Formula, Symmetry, Case, measured, Theory, Remark, Result
CuRhSc₂, No. 225, -, -, r2SCAN+SOC, -, volume 16.8 Å³/atom
SiGe₅O₁₂, No. 8, at 4.5 GPa, -, DFT-r2SCAN, -, volume 12.9 Å³/atom
2H-TaS2, P63/mmc, -, volume = 19.18 Å³/atom (diffraction), r2SCAN+D3(BJ), -, volume 19.6 Å³/atom
Te, No. 152, "+2.4% [0001] uniaxial strain, lateral dimensions fixed", "unstrained Te (hexagonal, P3121): band gap = 0.32 eV (electrical conductivity)", r2SCAN-L, -, calculated smallest direct gap 0.418 eV
C6H6N2O4S, Cc, +1.5% shear strain between [001] and [010], -, rVV10, doubtful: the cell isn't fully relaxed, hole mass (harmonic mean over directions) 3.057 m_e; energy relative to the unstrained cell 0.058 meV/atom; shear stress 0.044 GPa
SiC, No. 115, under biaxial strain of +1% in the (001) plane, -, DFT-PBEsol, -, density of states within about 0.2 eV of the Fermi level 0.255 states/eV per atom
AlNaSi, No. 129, -, -, DFT-r2SCAN, -, energy of formation -0.15 eV/atom
USrBa₂O₆, No. 225, -, "a = 8.84 Å (cubic ordered perovskite, cubic or slightly distorted cubic)", DFT-HSE06, -, lattice constant a 8.891 Å; density 6.581 g/cm³; mean distance to the nearest neighbour 2.309 Å
Sn₃Au₃AgIn₂, No. 156, -, -, SevenNet-l3i5 (machine-learned potential), -, volume 24.6 Å³/atom
CrAs₂, No. 194, -, -, DFT-PBEsol, -, elastic constant C44 61.36 GPa; Poisson's ratio (Hill average) 0.313; longitudinal speed of sound in a polycrystal 5.100 km/s; transverse speed of sound in a polycrystal 2.660 km/s; elastic Debye temperature 346.3 K
SnS₂, No. 166, at 1 GPa, -, r2SCAN+D3(BJ), doubtful, hole mass (harmonic mean over directions) 0.698 m_e
C₁₃H₁₆Ru, No. 19, -, "volume = 8.90 Å³/atom (150 K, diffraction)", rVV10, -, volume 8.4 Å³/atom
Ag2Li2TiS4, Aem2, -, -, DFT-r2SCAN, doubtful: it includes the strain energy of another functional's geometry, energy relative to the I-42m order -19.30 meV/atom
Ga₄BAs₃Sb₂, No. 8, -, -, DFT-PBEsol, -, energy of formation -0.10 eV/atom
Pb₂InLa₆, No. 189, -, -, r2SCAN+SOC, -, energy of formation -0.59 eV/atom
AlHf₂O, No. 194, -, -, r2SCAN+rVV10, -, energy of formation -1.46 eV/atom